With GGA-PBE, we obtain for the (110) surface of HfTiN2 (P4/mmm) (8.8 Å film) a D(E) averaged from about 0.2 eV below to about 0.2 eV above EF of 0.518 states/eV per atom.
Calculations on a two-dimensional structure of NdOI (P4/nmm) (1 layer) with PBE+D3(BJ) yield an average nearest-neighbor distance of 2.686 angstrom, a thickness between the outermost atoms of 6.051 angstrom and a unit cell dimension a of 4.035 angstrom.
With PBE0, we obtain for CdZn₂Mg₃O₆ (Pm) (remark: doubtful: it includes the strain energy of another functional's geometry) a formation energy referenced to the Pm phases of MgZnO₂ and MgCdO₂ of 7.22 meV atom⁻¹.
With GGA-PBEsol, we obtain for a (010) slab of Ge₂Sb₂Te₅ (Cm) (6.0 Å film) an EA of 3.9 eV.
With PET-OMAD-S (machine-learned potential), we obtain for a neutral zinc-on-cadmium antisite (Zn(Cd)) in ZnHgCdTe₃ (Imm2) (30-atom cell, from the pure elements) an E_form of 0.0 eV.
With GGA-PBE, we obtain for the neutral tin self-interstitial (Snᵢ) in Si₂GeSn (Pmm2) (32-atom cell, from the pure elements) (remark: doubtful: it includes the strain energy of another functional's geometry) an E_form of 3.7 eV.
Calculations on a substitutional chlorine impurity at the oxygen site (Cl(O)) (next to 1 Ti and 2 V) in VTiO₄ (Pmn2₁) (12.5% Cl) with DFT-LDA yield a unit cell dimension a of 2.909 angstrom, a unit-cell parameter b of 9.397 angstrom, a c lattice constant of 4.703 angstrom, a ⟨dNN⟩ (dopant site, 3-fold coordination) of 2.412 angstrom and a relative change in volume per atom of 8.965 %.
With PET-OMat-S (machine-learned potential), we obtain for Mg₄SiGe₃N₈ (P1) an aggregate shear-wave velocity VS of 4.738 km/s and a θD from the mean sound velocity of 688.5 K.
With PBE+D3(BJ), we obtain for a substitutional cobalt impurity at the vanadium site (Co(V)) in NbVS₄ (P-6m2) (1 in 4) a D(E) averaged from about 0.4 eV below to about 0.4 eV above EF of 0.570 states/eV per atom.
Calculations on TiZrSiGe (Pm) with PET-OMAD-S (machine-learned potential) yield a G_Hill of 79.58 GPa and an aggregate Young's modulus Y (VRH) of 198.8 GPa.
Calculations on a substitutional magnesium impurity at the lithium site (Mg(Li)) in InLiO₂ (P4/nmm) (under +1.5% of biaxial strain in the (001) plane (on the ordered crystal's own axes), 25% Mg) with PBE+D3(BJ) yield a theoretical widest band gap in the vicinity of the Fermi level of 1.417 eV and a theoretical E_gap (HOMO-LUMO) of 0.000 eV. As measured, InLiO2 (I41/amd) has an optical gap of 4.0 eV (from a Tauc plot, at an unstated temperature, by diffuse reflectance, on a powder).
With PW91, we obtain for a (11-20) slab of SiSn (R-3m) (8.5 Å film, hydrogen-capped) an ionization energy of 4.5 eV.
Calculations on a (001) slab of bcc Nb (11.6 Å film) with r2SCAN meta-GGA yield a workfunction of 3.5 eV. In experiments on the (001) surface of Nb (Im-3m), the work function is 4.02 eV (bcc, single crystal, (001) face).
Calculations on a substitutional phosphorus impurity at the carbon site (P(C)) in Ge₂SiC (Pmm2) (25% P) with GGA-PBE (remark: doubtful: the cells may differ in a second way, such as a distortion that only some of them made, so their differences needn't come from the stated change) yield a D(E) averaged from about 0.4 eV below to about 0.4 eV above EF of 0.196 states/eV per atom.
Calculations on a neutral aluminum monovacancy (V(Al)) (14-fold site) in Al₈Fe₄Th (C2/m) (26-atom cell) with r2SCAN meta-GGA yield a mean outward NN displacement Δr around the defect of -0.012 angstrom and a greatest distance moved by any host atom of 0.143 angstrom.
With GGA-PBE, we obtain for NbVC₂ (P4/mmm) a unit cell dimension a of 3.078 angstrom, a c lattice constant of 4.334 angstrom, a ρ of 6.788 g/cm³, an average nearest-neighbor distance of 2.167 angstrom and a minimum distance between any two atoms of 2.167 angstrom.
With PET-MAD-S 1.6 (machine-learned potential), we obtain for ZnHgS₂ (P3m1) an elastic stiffness constant C44 of 17.30 GPa.
With HSE06 hybrid DFT, we obtain for a neutral selenium-on-mercury antisite (Se(Hg)) (next to 1 Se and 3 Te) in Hg₂SeTe (P3m1) (36-atom cell) a theoretical widest band gap in the vicinity of the Fermi level of 0.225 eV and a theoretical E_gap (HOMO-LUMO) of 0.225 eV.
With GGA-PBEsol, we obtain for Co2NiSi6 (P-3m1) a cell volume per atom of 13 Å³ per atom.
With DFT-LDA, we obtain for CoMnSi (Pnma) a magnetic moment of 0.8 μB per atom.
Calculations on InScN₂ (C2/m) with DFT-LDA yield a frequency of the lowest Γ-point optical mode (negative values denote imaginary frequencies) of 127.3 1/cm, a one-third of the trace of the high-frequency dielectric tensor of 9.435 and a polarization-averaged long-wavelength refractive index of 3.072.
Calculations on a neutral scandium monovacancy (V(Sc)) (site 1 of 3) in InSc₅N₆ (Cmmm) (24-atom cell) with GGA-PBEsol yield a mean outward NN displacement Δr around the defect of 0.136 angstrom and a greatest distance moved by any host atom of 0.175 angstrom.
Calculations on TaTiSi₄ (C2) with PW91 yield a D(E) averaged from about 0.4 eV below to about 0.4 eV above EF of 0.399 states/eV per atom.
Calculations on a (010) slab of Cu₂GeSe₃ (Cc) (11.7 Å film) with GGA-PBEsol yield an average nearest-neighbor distance of 2.367 angstrom, a slab thickness d between the centres of the outermost atoms of 10.29 angstrom and a minimum distance between any two atoms of 2.327 angstrom.
Calculations on a substitutional indium impurity at the zinc site (In(Zn)) (next to 4 Se) in Zn₃MgS₂Se₂ (P3m1) (1 in 12) with GGA-PBEsol (remark: doubtful: the moment doesn't fit the electron count, so bands are partly filled on this k-mesh) yield a net spin magnetization integrated over the cell of 0.667 Bohr magnetons and a maximum local spin moment of 0.152 Bohr magnetons.
With GGA-PBEsol, we obtain for Sn₃TiBa₄O₁₂ (Im-3m) (remark: doubtful) a directionally averaged hole effective mass (harmonic mean) of 1.045 m_0.
Calculations on a neutral silicon monovacancy (V(Si)) (site 2 of 2) in GeSi₅N₈ (I-4) (28-atom cell, from the pure elements) with TPSS (remark: doubtful: it includes the strain energy of another functional's geometry) yield an E_form of 10.2 eV.
Calculations on a two-dimensional structure of Sn₄TeS₃Se₄ (P3m1) (1 layer) with r2SCAN+D3(BJ) yield a directionally averaged hole effective mass (harmonic mean) of 0.440 m_0.
With r2SCAN meta-GGA, we obtain for Si₂GeO₆ (C222) (remark: doubtful: the cell and its end members may not have kept one structure) a formation energy referenced to the P6222 phases of SiO₂ and GeO₂ of 3.657 meV atom⁻¹.
Calculations on the neutral indium self-interstitial (Inᵢ) in AlInTe₂ (R-3m) (28-atom cell, from the pure elements) with PET-OMAD-S (machine-learned potential) yield an E_form of 1.5 eV.
Calculations on a (100) slab of Pb₂SSe (Pmn2₁) (8.6 Å film) with GGA-PBEsol yield a γ_surf of 0.3 J m-2.
Calculations on NaRhO2 (R-3m) with GGA-PBE yield a one-third of the trace of the high-frequency dielectric tensor of 6.766 and a polarization-averaged long-wavelength refractive index of 2.601.